DFT results

At the r2SCAN shifted to the HSE06 gap level, Rb2LaGaO4 (space group I-4) shows an ordinary index no at 589 nm (E ⊥ c) of 1.78 and a RI at 589 nm (along c) of 1.75.
According to r2SCAN+rVV10, C12H16Cl2MnN2O3 (space group P-1, triclinic) has a N 2p orbital occupancy per atom of 3.3, a VBM-referenced center of mass of the occupied N 2p partial DOS of -5.16 eV, a H 1s orbital occupancy per atom of 0.6, a VBM-referenced center of mass of the occupied H 1s partial DOS of -6.86 eV, a Mn 3d orbital occupancy per atom of 5.2 and a VBM-referenced center of mass of the occupied Mn 3d partial DOS of -1.93 eV.
According to r2SCAN+rVV10, In(IO3)2(OH)·H2O (space group P-1) has a B/G of 1.56, a vl of 3.53 km s⁻¹, a shear-wave speed cs of 2.08 km s⁻¹, an average elastic wave velocity vm of 2.30 km s⁻¹, a Debye temperature TD of 296 K and a lower limit of lattice thermal conductivity of 0.80 W/(m·K).
According to r2SCAN+U, As1 Mn1 O2 (space group P-1, triclinic) has a resistivity–mean free path product along the worst axis of 54.1 ×10⁻¹⁶ Ω m².
At the HSE06 level, I1 O6 Sr1 Tm1 (space group P-31c, trigonal) (remark: 4f levels left out) shows a computed electronic band gap of 4.55 eV.
At the r2SCAN level, Ca3 Pd3 Pt1 (space group Cmcm, orthorhombic) shows an unscreened plasma energy of the conduction electrons of 3.22 eV, a minimum unscreened ħω_p over polarizations of 2.69 eV, a lowest plasmon frequency of 9.19 eV, a Q_LSP (−ε′/ε″) at 633 nm of 0.09, a total solar absorptance of an opaque surface of 47 % and a visible light transmittance of a 10 nm film of 33 %.
At the r2SCAN+rVV10 shifted to the HSE06 gap level, Br6 Li1 Sb1 (space group C2/m, monoclinic) shows a refractive index extrapolated to infinite wavelength of 1.99, an optical permittivity ε_opt of 3.95, a RI at 589 nm of 2.28, a Δn (long-wavelength limit) of 0.112, a birefringence at 589 nm of 0.328 and a threshold energy for direct absorption of 1 per micrometer of 1.96 eV.
According to r2SCAN+U+rVV10, Br6 Ni1 Zr1 (space group P-31m, trigonal) has an average Bader volume per Ni atom of 11.1 Å3, an average Bader volume per Zr atom of 12.5 Å3 and an average Bader volume per Br atom of 35.1 Å3.
At the HSE06 level, Au6 Sn1 Zn5 (space group P2/m, monoclinic) shows a computed electronic band gap of 0.00 eV.
At the r2SCAN level, Ge3 P4 (space group P-43m, cubic) shows a linear pressure coefficient of Eg of -50.4 meV/GPa, a computed V(dE_g/dV) of 3.23 eV, a computed direct-gap volume deformation potential aV of 2.74 eV and a bulk modulus of 64.1 GPa.
At the HSE06 level, Ba1 Cu3 Ga1 S4 (space group P3221, trigonal) shows a computed smallest valence-to-conduction band separation at the same k-point of 2.36 eV and a computed band gap with SOC of 2.35 eV. When it is measured, the band gap is 2.2 eV (UV-vis diffuse reflectance).
According to r2SCAN, Na3MnH7 (space group Fmm2) has a dNN(Mn–H) of 1.56 Å and a dNN(Na–H) of 2.20 Å.